| crystal | symmetry | system | method | result | experiment |
|---|---|---|---|---|---|
| cubic UIr3 | Pm-3m, no. 221 | - | PBEsol | enthalpy of formation -0.58 eV atom⁻¹ | - |
| tetragonal ThAsPo3 | P4/nmm, no. 129 | - | r2SCAN+rVV10, for the best-conducting or the mean polarisation | lowest plasmon excitation energy (polarization-averaged or polarized along the best-conducting direction) 14.85 eV | - |
| NaTl-type LiZn | - | - | isotropic Eliashberg theory in PBEsol | isotropic Eliashberg Tc 0.4 K | - |
| rhombohedral zirconium monobromide | R-3m, no. 166 | - | r2SCAN+rVV10 | density 5.66 g/cm³; formation energy with respect to competing phases -55 meV atom⁻¹; cohesive energy (E_coh) 4.91 eV atom⁻¹; N(EF) 0.16 per eV per atom | - |
| orthorhombic AgZn | Pnma, no. 62 | - | PBEsol, Reuss's bound at 300 K | Reuss-averaged bulk modulus at 300 K (PBEsol) 102 GPa | - |
| tetragonal CaAl3Ge | I4mm, no. 107 | - | r2SCAN, from the optical spectrum | Drude plasma energy ħω_p 5.48 eV | - |
| rhombohedral thorium nitride iodide | R-3m, no. 166 | - | r2SCAN+rVV10 | magnetic moment 0.00 μB/atom | - |
| monoclinic La2MnCrO6 | C2/m, no. 12 | - | r²SCAN | enthalpy of formation -3.07 eV atom⁻¹ | - |
| triclinic Na2SiTe3 | P-1, no. 2 | - | r2SCAN+rVV10 | magnetic moment 0.00 μB/atom | - |
| orthorhombic LiCdGa | Pnma, no. 62 | wavelength: 350, thickness: 10 | PBEsol, from the optical spectrum | Drude plasma energy ħω_p 3.70 eV | - |
| cubic MgCu2Al | Fm-3m, no. 225 | - | r²SCAN | magnetic moment 0.00 μB/atom | - |
| orthorhombic Rb2LiVO4 | Cmc2_1, no. 36 | - | r²SCAN | density 3.61 g/cm³; formation energy with respect to competing phases -21 meV atom⁻¹; cohesive energy (E_coh) 4.83 eV atom⁻¹ | - |
| tetragonal Na4AlGe | P4/nmm, no. 129 | - | r²SCAN | atomic volume 29.5 Å³/atom | - |
| orthorhombic IrGe | Pnma, no. 62 | - | r²SCAN | atomic volume 15.7 Å³/atom | volume 15.37 Å³/atom (diffraction) |
| rhombohedral Zr3CS2 | R-3m, no. 166 | - | PBEsol | phonon contribution to the resistivity at T = 300 K along the best-conducting axis 13.47 micro-ohm cm; ratio of the largest to the smallest principal resistivity 2.09; resistivity due to phonon scattering at 77 K, calculated with Ziman's formula 1.60 micro-ohm cm; phonon-limited (1/ρ)(dρ/dT) at T = 300 K 0.411 % per K; τ_Drude(300 K) 29.7 fs; PBEsol plasma energy 3.18 eV | - |
| orthorhombic AcBiI | Cmcm, no. 63 | - | r2SCAN+rVV10 | magnetic moment 0.00 μB/atom | - |
| tetragonal KBaBi2O6 | I-42m, no. 121 | - | r2SCAN+rVV10, from the optical spectrum | Drude plasma energy ħω_p 3.88 eV | - |
| orthorhombic K2HgSe2 | Pbam, no. 55 | - | r2SCAN+rVV10 | enthalpy of formation -1.00 eV atom⁻¹ | - |
| cubic PdSnS | P2_13, no. 198 | - | HSE06 | enthalpy of formation -0.56 eV atom⁻¹ | - |
| monoclinic Li11Si6As5Te22 | C2, no. 5 | gap: HSE06, wavelength: 589, thickness: 30 | r2SCAN+rVV10 with independent particles and HSE06's gap | polarization-dependent absorption edge shift 0.14 eV; optical absorption coefficient α at 589 nm 18.38 per μm; photovoltaic efficiency limit for an absorber thickness of 30 nm 16.9 %; IPA optical dielectric constant 13.00 | - |
| tellurite (tellurium dioxide) | - | - | r2SCAN, of the electrons alone, at long wavelengths | birefringence Δn 0.309; refractive index n 2.176 | size of the birefringence 0.35 (tellurite, single crystal, at 671 nm), refractive index 2.18 (tellurite, orthorhombic, at 671 nm) |
| orthorhombic Lu2NiSn6 | Cmmm, no. 65 | - | r²SCAN | atomic volume 23.5 Å³/atom | volume 23.24 Å³/atom (diffraction) |
| TlSe-type In0.5Ga0.5Se | - | - | r2SCAN+rVV10 | atomic volume 25.2 Å³/atom | - |
| orthorhombic GaAlSe3 | Cmc2_1, no. 36 | - | r²SCAN | calculated bandgap 2.35 eV | - |
| orthorhombic Au2SnBr6 | Fddd, no. 70 | - | r2SCAN, of the electrons alone, at long wavelengths | birefringence Δn 0.206; refractive index n 2.094 | - |
| monoclinic LaAgSe2 | P2_1/c, no. 14 | - | HSE06 | calculated smallest direct band-gap energy Eg,dir 1.81 eV | - |
| monoclinic KCu4AsS4 | P2_1, no. 4 | - | r²SCAN | calculated bandgap 1.43 eV | - |
| tetragonal LaOs2Si2 | I4/mmm, no. 139 | - | PBEsol | ratio of the largest to the smallest principal resistivity 2.28; phonon contribution to the resistivity at T = 300 K along the best-conducting axis 10.81 micro-ohm cm; line resistivity at 8 nm linewidth and 300 K (square cross-section) 19.6 micro-ohm cm; τ_Drude(300 K) 14.7 fs; PBEsol plasma energy 4.38 eV; resistivity due to phonon scattering at 77 K, calculated with Ziman's formula 2.78 micro-ohm cm | - |
| NiAs-type lanthanum monoiodide | - | - | PBEsol, Reuss's bound at 300 K | Reuss-averaged bulk modulus at 300 K (PBEsol) 48 GPa | - |
| tetragonal PdAu2 | I4/mmm, no. 139 | - | r²SCAN | magnetic moment 0.00 μB/atom | - |
| hexagonal tantalum mononitride | P-62m, no. 189 | - | r²SCAN | phonon contribution to the resistivity at T = 300 K along the best-conducting axis 11.36 micro-ohm cm; ratio of the largest to the smallest principal resistivity 1.05; phonon-limited resistivity at 77 K from the Ziman formula (r2SCAN) 1.19 micro-ohm cm; phonon-limited (1/ρ)(dρ/dT) at T = 300 K from r2SCAN 0.436 % per K; Drude mean free time of electrons at 300 K from the r2SCAN functional 40.5 fs; unscreened plasma frequency ωp from the r²SCAN functional 3.24 eV | - |
| monoclinic LiCuZrS3 | P2_1/m, no. 11 | - | r2SCAN+rVV10 | density 3.96 g/cm³; formation energy with respect to competing phases -15 meV atom⁻¹; cohesive energy (E_coh) 4.90 eV atom⁻¹ | - |